DFT results

crystal; symmetry; case; observed; theory; remark; result
SnHg2Sc; P4/mmm, tetragonal; (101) slab; -; r2SCAN+rVV10; -; electron work function 4.46 eV
Bi2GaLi3; Ibam, orthorhombic; (010) slab; -; r2SCAN+rVV10; -; E_surf 0.41 J/m²
half-Heusler SnCuMg; -; -; -; DFT-r2SCAN; -; E_f -0.19 eV per atom
NiMg2CuO4; Imma, orthorhombic; -; -; r2SCAN+U; -; "volumetric mass density 5.19 g/cm³; energy relative to competing phases 68 meV per atom"
BVO (BiVO4); P-43m, cubic; -; BiVO4 (Pbcn): volume 13.51 Å³/atom (diffraction); DFT-r2SCAN; -; average volume per atom 17.1 Å3/atom
Rh2SrSe4; R-3m, rhombohedral; -; -; DFT-r2SCAN; -; average volume per atom 22.6 Å3/atom
B2TeS2; P-1; -; -; r2SCAN+rVV10; -; "volumetric mass density 3.64 g/cm³; energy relative to competing phases 28 meV per atom; cohesive energy of the solid 4.62 eV per atom"
Ir2Al2Ba3O12; Pn-3m, cubic; -; -; DFT-r2SCAN; -; average volume per atom 12.5 Å3/atom
GaNi2SiS4; I-4, tetragonal; -; -; r2SCAN+rVV10; -; "largest atom-resolved magnetic moment 0.59 μ_B; saturation magnetization 0.09 T; absolute value of the spin polarization at E_F 100 %; energy of the lowest non-ferromagnetic order relative to the ferromagnetic state 8 meV per magnetic atom"
AlGe3MoN5; P-1, triclinic; -; -; DFT-r2SCAN; -; theoretical minimum direct band gap 0.72 eV
CrTaTi; C2, monoclinic; -; -; DFT-r2SCAN; -; magnetic moment per atom 0.02 μ_B/atom
Co2UB; Cmcm, orthorhombic; -; -; DFT-r2SCAN; -; "volumetric mass density 12.43 g/cm³; energy relative to competing phases 192 meV per atom; cohesive energy of the solid 5.39 eV per atom; density of states at the Fermi energy 0.89 per eV per atom"
NiMgAs; Pnma, orthorhombic; -; -; DFT-r2SCAN; -; E_f -0.50 eV per atom
PrCs3N2; P-1, triclinic; -; -; DFT-r2SCAN; -; average volume per atom 60.1 Å3/atom
AlMo4N5; R3m; -; -; DFT-r2SCAN; -; average volume per atom 10.2 Å3/atom
AlZn2Au6Ag; P4mm, tetragonal; -; -; r2SCAN+rVV10; -; magnetic moment per atom 0.00 μ_B/atom
Ca4P2Se; R-3m, rhombohedral; -; -; DFT-r2SCAN; -; magnetic moment per atom 0.00 μ_B/atom
OsMn; Pm-3m, cubic; -; -; DFT-r2SCAN; -; K_0 260 GPa
W3S7; P6_3cm, hexagonal; -; -; r2SCAN+rVV10; -; magnetic moment per atom 0.00 μ_B/atom
aluminium phosphate (AlPO4); P3_2, trigonal; -; -; DFT-r2SCAN; -; magnetic moment per atom 0.00 μ_B/atom
Ba2Ge17; Fd-3m, cubic; -; -; DFT-r2SCAN; -; "volumetric mass density 4.99 g/cm³; energy relative to competing phases 120 meV per atom; cohesive energy of the solid 3.76 eV per atom; density of states at the Fermi energy 0.55 per eV per atom"
rhombohedral antimony triselenide; -; -; -; r2SCAN+rVV10; -; magnetic moment per atom 0.00 μ_B/atom
MnFe3In4O12; P-6m2; pair: Fe Mn; -; a learned potential; -; "lowest two-atom swap energy from a machine-learned potential (MLIP-relaxed cells, no DFT relaxation) -0.11 eV; energy above the parent crystal of the most favorable other chemical ordering, from a machine-learning interatomic potential in cells optimized by it and not by DFT (smallest cells, or any if clearly below the parent) -4 meV per atom"
LaVF7; P21/c; -; -; r2SCAN+U+rVV10; the magnetic order is undecided; "largest atom-resolved magnetic moment 0.78 μ_B; saturation magnetization 0.09 T; energy of the lowest non-ferromagnetic order relative to the ferromagnetic state 0.0 meV per magnetic atom"